{"compound": "CaPdO3", "space_group": "Cmcm", "method": "SG4", "elastic Debye temperature [K]": 540.4}
{"compound": "Sr2ScO3F", "space_group": "#129", "method": "PBEsol", "elastic Debye temperature [K]": 436.6}
{"compound": "Hf2Nb3C2N3", "space_group": "#12", "method": "PBEsol", "elastic Debye temperature [K]": 598.9}
{"compound": "TlMnAsI6", "space_group": "#149", "method": "PBEsol", "elastic Debye temperature [K]": 113.1}
{"compound": "LaSi", "space_group": "Cmcm", "method": "HSE06", "elastic Debye temperature [K]": 339.5, "measured": "LaSi (Pnma): Debye temperature 317 K (ceramic, calorimetric, heat capacity)"}
{"compound": "Sc3ZnC (scandium zinc carbide)", "space_group": "#63", "method": "r2SCAN", "elastic Debye temperature [K]": 423.4}
{"compound": "LuGe", "space_group": "P21/m", "method": "r2SCAN", "elastic Debye temperature [K]": 296.9}
{"compound": "Ra2PdO3 (radium palladium oxide)", "space_group": "#71", "method": "PBEsol", "elastic Debye temperature [K]": 266.6}
{"compound": "Hf6C3N2O", "space_group": "#12", "method": "PBEsol", "elastic Debye temperature [K]": 524.5}
{"compound": "Sr2PtI (strontium platinum iodide)", "space_group": "#11", "method": "PBEsol", "elastic Debye temperature [K]": 169.2}
{"compound": "Sr-Ag-Zn compound Sr2Ag2Zn", "space_group": "#12", "method": "r2SCAN", "elastic Debye temperature [K]": 185.5}
{"compound": "Ti-Ta-W-Mo compound Ti2TaW2Mo4", "space_group": "#12", "method": "PBEsol", "elastic Debye temperature [K]": 374.0}
{"compound": "Rb2PdBr2ClI", "space_group": "#38", "method": "r2SCAN", "elastic Debye temperature [K]": 131.6}
{"compound": "Mg4ZnNi3O8 (magnesium zinc nickel oxide)", "space_group": "#187", "method": "SevenNet-0 (machine-learned potential)", "elastic Debye temperature [K]": 435.2}
{"compound": "Mn-Fe-Pt-Ni compound MnFe2Pt4Ni4", "space_group": "#71", "method": "SevenNet-0 (machine-learned potential)", "elastic Debye temperature [K]": 253.8}
{"compound": "ordered CuCNSe0.25S0.75", "space_group": "#160", "method": "PET-OMat-S (machine-learned potential)", "elastic Debye temperature [K]": 307.7}
{"compound": "Ta-Ru-Ni compound Ta2RuNi5", "space_group": "#65", "method": "SevenNet-l3i5 (machine-learned potential)", "elastic Debye temperature [K]": 328.2}
{"compound": "MgGa2GeN4", "space_group": "#121", "method": "PBEsol", "elastic Debye temperature [K]": 616.5}
{"compound": "Sr-Ca-Al compound SrCa2Al", "space_group": "#123", "method": "PBEsol", "elastic Debye temperature [K]": 243.0}
{"compound": "V5Mo2", "space_group": "C2/m", "method": "PBEsol", "elastic Debye temperature [K]": 354.8}
{"compound": "TaMoN2 (tantalum molybdenum nitride)", "space_group": "#3", "method": "PBEsol", "elastic Debye temperature [K]": 618.8}
{"compound": "ordered Cs2S0.5Te0.25Se0.25", "space_group": "#12", "method": "r2SCAN", "elastic Debye temperature [K]": 103.6}
{"compound": "V-Cr-Al compound VCr3Al5", "space_group": "#44", "method": "PBEsol", "elastic Debye temperature [K]": 547.6}
{"compound": "HfSnO4 (hafnium tin oxide)", "space_group": "#65", "method": "PBEsol", "elastic Debye temperature [K]": 494.7}